DFT results

wurtzite MgTe (space group P63mc), (10-10) surface, 4.0 Å film; PET-OMat-S (machine-learned potential); specific surface energy: 0.2 J m-2
CdZnSSe (space group P3m1), point defect I_S, substitution level 1/9; BLYP+D3 (remark: doubtful: it includes the strain energy of another functional's geometry); substitution energy: 1.4 eV
TiCrBr6, 2D sheet; DFT (PBE); total magnetic moment per atom: 0.5 μ_B/atom
IrPtO4 (space group Cmmm), (010) surface, 12.9 Å film; PBE+rVV10L; workfunction: 6.4 eV
GeBiSb3Se7 (space group P3m1), point defect Sn_Sb (site 2 of 3), substitution level 1/12; MACE-MPA-0 (machine-learned potential) (remark: doubtful: it includes the strain energy of another functional's geometry); substitution energy: -0.2 eV
Nb2WMoO8 (space group Pmmm), point defect As_O (next to 1 Nb and 2 W), 12.5% As doping; DFT (PBEsol); lattice parameter along the a axis: 2.798 Å; unit-cell edge length b: 6.876 Å; cell parameter along the c axis: 8.208 Å; avg. dopant–NN distance (3 neighbors): 2.558 Å; relative variation of the volume per atom: 16.47 %
BiSbTe3 (space group Cm), 2D sheet, 1 ML; PBE+D3(BJ); ΔEf: -0.1 eV/atom
fcc metallic lithium; DFT-LDA; volume: 19 Å³/atom; vs experiment: volume 21.35 Å³/atom (diffraction)